| formula | symmetry | case | method | result | expt. |
|---|---|---|---|---|---|
| Mn3AlC | Pm-3m | j: 0.73, double counting: fixed, bands: r2scan, kelvin: 600 | r2SCAN+DMFT at 600 K with J = 0.73 eV and a fixed double counting, paramagnetic | paramagnet's gap by DMFT 0.0 eV; paramagnet's largest lasting local moment along one axis by DMFT 1.54 μB; largest instantaneous local moment along one axis by DMFT 2.41 μB | - |
| CoRu2 | R-3m | double counting: fixed, bands: pbesol, kelvin: 600 | PBEsol+DMFT at 600 K with a fixed double counting, paramagnetic | paramagnet's gap by DMFT 0.0 eV; mass enhancement by DMFT 2.02; electronic heat capacity coefficient γ by DMFT, per formula unit 22.4 mJ/(mol K²); paramagnet's largest lasting local moment along one axis by DMFT 1.04 μB; largest instantaneous local moment along one axis by DMFT 1.74 μB | - |
| Li3MnN2 | Ibam | double counting: following, bands: r2scan, kelvin: 600 | r2SCAN+DMFT at 600 K, paramagnetic | paramagnet's gap by DMFT 0.0 eV; lasting local moment by DMFT 1.82 μB; instantaneous local moment by DMFT 2.51 μB | - |
| penroseite (NiSe2) | - | double counting: fixed, bands: r2scan, kelvin: 600 | r2SCAN+DMFT at 600 K with a fixed double counting, paramagnetic | paramagnet's gap by DMFT 0.0 eV; paramagnet's largest lasting local moment along one axis by DMFT 0.41 μB; largest instantaneous local moment along one axis by DMFT 1.12 μB | - |
| K2Ti5Te8 | P2/m | double counting: fixed, bands: r2scan, kelvin: 600 | r2SCAN+DMFT at 600 K with a fixed double counting, paramagnetic | paramagnet's gap by DMFT 0.0 eV; paramagnet's largest lasting local moment along one axis by DMFT 0.70 μB; largest instantaneous local moment along one axis by DMFT 1.65 μB | - |
| Co3Cu5 | P4/mmm | - | PBEsol+DMFT at 600 K with a fixed double counting, paramagnetic | paramagnet's gap by DMFT 0.0 eV; mass enhancement by DMFT 2.14; electronic heat capacity coefficient γ by DMFT, per formula unit 45.9 mJ/(mol K²); largest instantaneous local moment along one axis by DMFT 1.62 μB; paramagnet's largest lasting local moment along one axis by DMFT 0.85 μB | - |
| GaV4S8 | F-43m | double counting: fixed, bands: pbesol, kelvin: 600 | PBEsol+DMFT at 600 K with a fixed double counting, paramagnetic | paramagnet's gap by DMFT 0.0 eV; mass enhancement by DMFT 1.64; electronic heat capacity coefficient γ by DMFT, per formula unit 32.2 mJ/(mol K²); paramagnet's largest lasting local moment along one axis by DMFT 0.53 μB; largest instantaneous local moment along one axis by DMFT 1.88 μB | GaV4S8 (cubic lacunar spinel, F-43m): band gap 0.26 eV (single crystal, 300 K, infrared reflectivity) |
| Ca2Mg7Tc(CN2)10 | P-3m1 | double counting: fixed, bands: r2scan, kelvin: 600 | r2SCAN+DMFT at 600 K with a fixed double counting, paramagnetic | paramagnet's gap by DMFT 0.0 eV; paramagnet's largest lasting local moment along one axis by DMFT 0.66 μB | - |
| Ti3CrC4 | Pm-3m | double counting: fixed, bands: r2scan, kelvin: 600 | r2SCAN+DMFT at 600 K with a fixed double counting, paramagnetic | paramagnet's gap by DMFT 0.0 eV; paramagnet's largest lasting local moment along one axis by DMFT 0.95 μB; largest instantaneous local moment along one axis by DMFT 2.09 μB | - |
| TiCrIr2 | I4/mmm | double counting: fixed, bands: pbesol, kelvin: 600 | PBEsol+DMFT at 600 K with a fixed double counting, paramagnetic | paramagnet's gap by DMFT 0.0 eV; lasting local moment by DMFT 2.83 μB; instantaneous local moment by DMFT 3.22 μB | - |
| Cu4Co5Se8 | P4/mmm | double counting: fixed, bands: pbesol, kelvin: 600 | PBEsol+DMFT at 600 K with a fixed double counting, paramagnetic | paramagnet's gap by DMFT 0.0 eV; mass enhancement by DMFT 1.47; electronic heat capacity coefficient γ by DMFT, per formula unit 55.0 mJ/(mol K²); paramagnet's largest lasting local moment along one axis by DMFT 0.99 μB; largest instantaneous local moment along one axis by DMFT 1.70 μB | - |
| ScFeC | P42/mmc | double counting: fixed, bands: r2scan, kelvin: 600 | r2SCAN+DMFT at 600 K with a fixed double counting, paramagnetic | paramagnet's gap by DMFT 0.0 eV; paramagnet's largest lasting local moment along one axis by DMFT 0.70 μB; largest instantaneous local moment along one axis by DMFT 1.84 μB | - |
| Fe8Rh3Pd | Immm | u: 6.2, double counting: fixed, bands: r2scan, kelvin: 600 | r2SCAN+DMFT at 600 K with U = 6.2 eV and a fixed double counting, paramagnetic | paramagnet's gap by DMFT 0.0 eV; paramagnet's largest lasting local moment along one axis by DMFT 2.58 μB; largest instantaneous local moment along one axis by DMFT 2.80 μB | - |
| ScTi3Mn8 | R3m | double counting: fixed, bands: r2scan, kelvin: 600 | r2SCAN+DMFT at 600 K with a fixed double counting, paramagnetic | paramagnet's gap by DMFT 0.0 eV; largest instantaneous local moment along one axis by DMFT 2.28 μB | - |
| ZrTi2Mn3 | R3m | double counting: fixed, bands: pbesol, kelvin: 600 | PBEsol+DMFT at 600 K with a fixed double counting, paramagnetic | paramagnet's gap by DMFT 0.0 eV; mass enhancement by DMFT 2.22; electronic heat capacity coefficient γ by DMFT, per formula unit 43.8 mJ/(mol K²); paramagnet's largest lasting local moment along one axis by DMFT 1.24 μB; largest instantaneous local moment along one axis by DMFT 2.48 μB | - |
| CaTi2C14S4 | P-1 | j: 0.2, double counting: fixed, bands: pbesol, kelvin: 600 | PBEsol+DMFT at 600 K with J = 0.2 eV and a fixed double counting, paramagnetic | paramagnet's gap by DMFT 0.0 eV; mass enhancement by DMFT 1.56; electronic heat capacity coefficient γ by DMFT, per formula unit 36.5 mJ/(mol K²); paramagnet's largest lasting local moment along one axis by DMFT 0.49 μB; largest instantaneous local moment along one axis by DMFT 1.48 μB | - |